Simulation summary

Calculations on CaSO4 (space group P21/c) with a learned potential, harmonic, on a structure that the potential relaxed and DFT didn't yield an ω_max(Γ) (MLIP, no LO-TO splitting) of 1219 cm-1, a lowest phonon frequency at cell-doubling wavevectors from a machine-learning potential (negative if imaginary) of 27 cm-1, an upper limit of the phonon spectrum predicted by an ML potential of 1267 cm-1, an average vibrational frequency calculated with a machine-learned force field of 495 cm-1, an ω_upper/ω_lower of the lowest phonon gap (MLIP, 1 if none) of 1.15 and a MLIP zero-point energy E_ZPE of 92.1 meV/atom. As measured, CaSO4 (Cmcm) has a highest zone-centre phonon of 1160 cm⁻¹ (Raman).